We ran HSE06@PBE on CdMgTe₂ [P3m1, trigonal] (applied [1-100]–[0001] shear of +3%) and found that its calculated energy band gap is 1.93 eV. When SiSSe [P1] is calculated with r2SCAN+D3(BJ), the calculated energy band gap is 2.95 eV. We ran GW (G0W0@PBE) on diamond (C) and found that its calculated energy band gap is 5.47 eV. Experiment gives it a band gap of 5.4 eV (diamond, 298 K). We ran HSE06 on TiO2 [P3121] and found that its calculated energy band gap is 4.99 eV. When TiO2 (anatase, I41/amd) is measured, the band gap is 3.2 eV.